EAM (force field) gives Fe3Co5 [Pmm2] a V/N of 11 Å³/atom.
DFT (LDA) gives SrPbSe2 [R-3m] (on the lattice of CaPbSe2) a bulk modulus of 76 GPa.
PBE+U gives LiMg2Mn3O8 [R3m] a magnetic moment of 0.7 μB/atom.
DFT (LDA) gives Sc3AlO6 [R3] a theoretical energy band gap of 4.4 eV.
DFT (PBEsol) gives HfZr6TiN8 [P2/m] a unit cell dimension a of 5.520 Å, a b of 3.185 Å, a c of 10.59 Å, a D_calc of 8.022 g/cm³, a mean nearest-neighbor separation of 2.236 Å and a lattice parameter β (conventional cell) of 99.93 deg.
DFT (PBEsol) gives GaAlPN [Pmm2] a V/N of 15 Å³/atom.
PET-OMat-S (machine-learned potential) predicts that a two-dimensional structure of SnCdSSe (-1.6% biaxial strain in its plane) (remark: without LO-TO splitting) has a highest-frequency Γ mode without LO–TO splitting of 261 cm-1.
PBE0@PBE gives cotunnite (plumbous chloride) [Pnma] (+1.5% biaxial strain in the (001) plane) a theoretical smallest valence-to-conduction band gap at the same k-point of 5.688 eV. When unstrained PbCl2 (orthorhombic, Pnma) is measured, the band gap is 4.88 eV (298 K).
WC predicts that MoSi2-type Ti2Zn has a V/N of 16 Å³/atom.
PET-OMAD-S (machine-learned potential) gives rock-salt columbium carbide a polycrystalline longitudinal elastic wave velocity v_l of 7.484 km s⁻¹, an aggregate shear-wave velocity V_S of 4.107 km s⁻¹ and a θ_D from elastic constants of 612.4 K. In the lab, it shows a Debye temperature of 740 K (NaCl type, from elastic constants).
DFT (PBEsol) predicts that In2PAs [P-4m2] has a shear modulus (VRH average) of 28.69 GPa, a Young's modulus E in the Hill approximation of 74.16 GPa, an elastic constant C11 of 104.3 GPa, an elastic constant C12 of 28.41 GPa, an elastic constant C13 of 46.83 GPa and an elastic constant C33 of 83.93 GPa.
DFT (LDA) gives Hg3S2Te [P3m1] (remark: doubtful) an elastic constant C44 of 11.67 GPa, a ν_H of 0.409, a polycrystalline longitudinal elastic wave velocity v_l of 3.007 km s⁻¹, an aggregate shear-wave velocity V_S of 1.180 km s⁻¹ and a θ_D from elastic constants of 131.8 K.
rev-vdW-DF2 gives WMo3Se2Te6 [P3m1] (-3% uniaxial strain along [1-100]) a V/N of 24 Å³/atom.
MACE-MPA-0+D3(BJ) (machine-learned potential) predicts that LuIn2GaO6 [R3] has a shear modulus (VRH average) of 67.20 GPa, a Young's modulus E in the Hill approximation of 177.3 GPa, an elastic constant C11 of 282.7 GPa, an elastic constant C12 of 145.4 GPa, an elastic constant C13 of 108.4 GPa and an elastic constant C33 of 208.4 GPa.
DFT (r2SCAN) gives MoO2 [Fd-3m] (on the lattice of MnO2) an electronic DOS in a window of about ±0.4 eV centered on the Fermi energy of 0.552 states/eV per atom.
SCAN predicts that MnCoPd3Fe3 [Pmm2] has a magnetic moment of 2.0 μB/atom.
HSE03 gives a two-dimensional structure of tungsten(IV) selenide an E_vac − E_CBM of 3.6 eV.
MACE-MPA-0 (machine-learned potential) gives YFe3 [R-3m] (+0.8% biaxial strain in the (0001) plane) a strain-induced change in total energy of 1.069 meV per atom and an average in-plane stress (tensile positive) of 1.380 GPa.
DFT (PBE) predicts that Co2RuSi6 [Immm] has a heat of formation of -0.4 eV/atom.
DFT (PBEsol) gives Pd2PtNiGe2 [P-6m2] a heat of formation of -0.4 eV/atom.
TASK gives BaCaTi2O6 [Imm2] a hole effective mass (harmonic mean over directions) of 1.427 m_e.
rSCAN predicts that rhombohedral rubidium germanium triiodide [R3m] (+1.5% biaxial strain in the (10-10) plane) has an average in-plane stress (tensile positive) of 0.195 GPa.
DFT (r2SCAN) predicts that Sr3FeCoO6 [R-3c] has a largest local spin magnetic moment μ_spin of 4.030 Bohr magnetons.
DFT (PBE) predicts that kappa-aluminum(III) oxide (+1.5% shear strain between [001] and [010]) has a mean nearest-neighbor separation of 1.814 Å, a minimum first-shell coordination distance d_min of O of 1.757 Å and a maximum first-shell O–neighbour separation r_max of 2.310 Å.
PET-OMAD-S (machine-learned potential) predicts that In4GaAs3N8 [P3m1] has an elastic constant C44 of 30.56 GPa, a ν_H of 0.403, a polycrystalline longitudinal elastic wave velocity v_l of 5.040 km s⁻¹, an aggregate shear-wave velocity V_S of 2.028 km s⁻¹ and a θ_D from elastic constants of 280.7 K.
HSE06@PBE predicts that W4SSe7 [P3m1] (-2% biaxial strain in the (0001) plane) has a theoretical energy band gap of 1.2 eV.
DFT (PBEsol) gives Mn2SiTeO7 [Cm] (-2.4% biaxial strain in the (001) plane, other dimensions held) a magnetic moment of 0.7 μB/atom.
PBE+U gives Rb5Mn2FeO6 [I-42d] a heat of formation of -1.6 eV/atom.
DFT (PBEsol) predicts that Ca2TiGeN4 [I-4] (-2% uniaxial strain along [100]) has a c of 7.728 Å, a D_calc of 3.897 g/cm³, a mean nearest-neighbor separation of 2.001 Å, a minimum first-shell coordination distance d_min of Ge of 1.872 Å, a maximum first-shell Ge–neighbour separation r_max of 1.874 Å and an average transverse strain of 0.962 %.
PET-OMAD-S (machine-learned potential) gives zinc-blende cadmium(II) telluride [F-43m] (-0.75% biaxial strain in the (001) plane) a lowest Γ-point phonon frequency excluding acoustic modes (imaginary reported as negative) of 144.3 cm-1.
DFT (PBE) predicts that palladium monosilicide [P2_13] has a V/N of 15 Å³/atom. As measured, PdSi (Pnma) has a volume of 14.65 Å³/atom (diffraction).
DFT (r2SCAN) gives LaThRu6B4 [P6/mmm] a V/N of 14 Å³/atom.